DFT results

1. trigonal Au6 Br1 I1 P2 Rb2 in P3m1, No. 156, SL with (m, n) = (2, 2): PBEsol mass per unit volume 7.582 g/cc, average distance from each atom to its closest neighbor 2.583 Å, lattice parameter along the a axis 5.882 Å, unit cell dimension c 23.70 Å, average distance from Br to its 3 nearest neighbors 2.686 Å
2. orthorhombic Au2 Er1 Th1 in Pmma, No. 51, SL with (m, n) = (1, 1): PBEsol mass per unit volume 13.50 g/cc, average distance from each atom to its closest neighbor 2.993 Å, lattice parameter along the a axis 4.630 Å, lattice parameter b 3.819 Å, unit cell dimension c 11.04 Å, average distance from Th to its 7 nearest neighbors 3.099 Å
3. A15 Mo3Ir: PBE mass per unit volume 12.82 g/cc, average distance from each atom to its closest neighbor 2.569 Å, lattice parameter along the a axis 4.991 Å, average distance from Ir to its 12 nearest neighbors 2.790 Å; vs experiment: a = 4.97 Å (experimental value quoted from ICSD 600761)
4. trigonal N2 W1 Zr1 in P-3m1, No. 164: PBE mass per unit volume 11.23 g/cc, average distance from each atom to its closest neighbor 2.229 Å, lattice parameter along the a axis 2.953 Å, unit cell dimension c 5.930 Å, average distance from Zr to its 6 nearest neighbors 2.325 Å